Simulation summary

L21 AlCu2Ti, +0.8% isotropic strain within the (001) plane
functional: HISS
computed band gap: 0.00 eV

InNaGeF6 (space group P312), at the lattice parameters of NaInSnF6
functional: HSE06
computed band gap: 5.02 eV

Zn2LiRu (space group P4/mmm)
functional: HSE06
computed band gap: 0.00 eV

Y2HfN3 (space group P-3m1)
functional: PBEsol
computed band gap: 0.00 eV

ZnCdMg2O4 (space group I-42m)
functional: r2SCAN
computed band gap: 1.91 eV

BP (space group P-6m2), -3% uniaxial strain along [1-100], other dimensions held
functional: HISS
computed band gap: 1.20 eV
lab value: unstrained BP (F-43m): band gap 2.0 eV (298 K)

ZnSiN2 (space group P3m1), at 12 GPa
functional: GLLB-SC
computed band gap: 2.31 eV

Cd2PbSeTe2 (space group Cm), +1.5% strain along the [010] axis, no transverse cell relaxation
functional: mBJ
computed band gap: 2.02 eV

scheelite-type WSrO4, under uniaxial strain of +0.75% in the [110] direction
functional: HISS
computed band gap: 6.84 eV

PtZnTi4 (space group Cmmm)
functional: PBEsol
computed band gap: 0.00 eV

fergusonite NbYO4
functional: HSE06
computed band gap: 5.23 eV
lab value: band gap 4.55 eV (monoclinic fergusonite, powder, UV-vis diffuse reflectance)

CuPd6Pt (space group Fm-3m)
functional: optB86b-vdW
computed band gap: 0.00 eV